When wurtzite beryllia ((0001) biaxial strain, ε = +0.5%) is calculated with GGA-PBE, the E_strain is 1.168 meV/atom and the half-trace of the in-plane stress tensor (compression negative) is 5.122 GPa. When BeLiP (space group P4/nmm, #129) ((001) biaxial strain, ε = +0.5%) is calculated with r²SCAN, the mean atomic volume is 13.1 Å3/atom. Measurements on unstrained BeLiP (P4/nmm) find a volume of 13.15 Å³/atom (diffraction). When corderoite (Hg3S2Cl2) (space group I213) (at 4 GPa) is calculated with AM05, the calculated bandgap energy is 2.10 eV. In experiments on Hg3S2Cl2 (I213) at ambient pressure, the band gap is 2.56 eV (indirect). We ran GGA-PBEsol on magnesia (MgO) (space group P4₂/mnm, #136) and found that its total (electronic + ionic) dielectric constant is 5.7. Measurements on MgO (halite, Fm-3m) find a static permittivity of 9.7. We ran LDA on ordered W₀.₅Mo₀.₅ (space group Cmmm, #65) (remark: doubtful: it includes the strain energy of another functional's geometry) and found that its heat of formation is 0.03 eV atom⁻¹. When Hf2TaNbC4 (space group C2/m) is calculated with MACE-MPA-0 (machine-learned potential), the mean atomic volume is 11.8 Å3/atom. When L12 PtFe₃ is calculated with WC, the DOS near EF (about ±0.2 eV) is 1.198 states/eV per atom, the mean Fermi speed is 3.119 10⁵ m/s, the spin polarization around the Fermi energy is -28.90 % and the largest atomic spin magnetic moment is 2.576 μ_B. As measured, it has an ordered moment of 2.7 μB (Cu3Au type, for Fe, 4.2 K, atomically ordered). We ran GGA-PBE on HfTi₂CN₂ (space group Imm2, #44) (+0.5% strain applied along the [100] axis) and found that its DOS near EF (about ±0.2 eV) is 0.361 states/eV per atom. When Sn₄Cu₃Au (space group P2/m, #10) ((001) biaxial strain, ε = +0.5%) is calculated with GGA-PBEsol, the DOS near EF (about ±0.2 eV) is 0.325 states/eV per atom and the half-trace of the in-plane stress tensor (compression negative) is 0.484 GPa. When Al (space group Fm-3m) (at 6 GPa) is calculated with PBE+D3, the DOS near EF (about ±0.2 eV) is 0.350 states/eV per atom and the mean Fermi speed is 14.98 10⁵ m/s. When ScYCe₂O₆ (space group P3m1, #156) (at 8 GPa) is calculated with LAK, the total magnetic moment per atom is 0.20 μ_B/atom. We ran GGA-PBE on In4GaPAs4 (space group I4mm) and found that its heat of formation is -0.01 eV atom⁻¹. We ran PBE+U on Fe₂Bi₂SrO₇ (space group R32, #155) and found that its mean atomic volume is 18.5 Å3/atom. When RbLuSe2 (space group R-3m) (+4.5% shear strain between [11-20] and [1-100]) is calculated with HSE06@PBE, the calculated bandgap energy is 2.78 eV. We ran LDA on a freestanding sheet of zirconium nitride bromide (ZrNBr) (-2% equibiaxial in-plane strain) and found that its mean nearest-neighbor separation is 2.301 Å, its vertical height h between the lowest and highest atoms is 5.983 Å, its minimum first-shell distance around Br is 2.714 Å and its maximum distance from Br to its first-shell neighbors is 2.714 Å. When molybdenum monoarsenide (MoAs) (space group I4₁md, #109) is calculated with HSE06, the calculated bandgap energy is 0.00 eV. We ran GGA-PBE on a freestanding sheet of Ge₂MoCrTe₆ (+1% in-plane uniaxial strain perpendicular to the shortest lattice vector) and found that its EA is 4.80 eV. When PbSn₂Si (space group P4̄m2, #115) is calculated with GGA-PBEsol, the heat of formation is 0.21 eV atom⁻¹. We ran GGA-PBE on HgBaTe₂ (space group R3̄m, #166) (remark: without LO-TO splitting) and found that its top zone-centre optical mode is 104 cm⁻¹. We ran GGA-PBEsol on SnOsO (space group Pmn2₁, #31) and found that its mean atomic volume is 15.6 Å3/atom. When SnGe2C3 (space group Cm) is calculated with GGA-PBEsol (remark: doubtful), the electron band mass is 0.32 m_0. When Ga₄PbTe₇ (space group P3̄m1, #164) ((0001) biaxial strain, ε = -1.5%) is calculated with PBE+D3(BJ), the DOS near EF (about ±0.4 eV) is 0.418 states/eV per atom, the E_strain is 2.954 meV/atom and the half-trace of the in-plane stress tensor (compression negative) is -1.073 GPa. When delta-AuSn (space group P63/mmc) is calculated with WC, the mean atomic volume is 22.7 Å3/atom. As measured, it has a volume of 22.35 Å³/atom (diffraction). When Ge₃C (space group P3m1, #156) (-1.6% strain applied along the [112̄0] axis) is calculated with GFN1-xTB (tight binding), the DOS near EF (about ±0.2 eV) is 0.098 states/eV per atom, the E_strain is 1.405 meV/atom and the axial stress under uniaxial loading (tensile positive) is -1.359 GPa.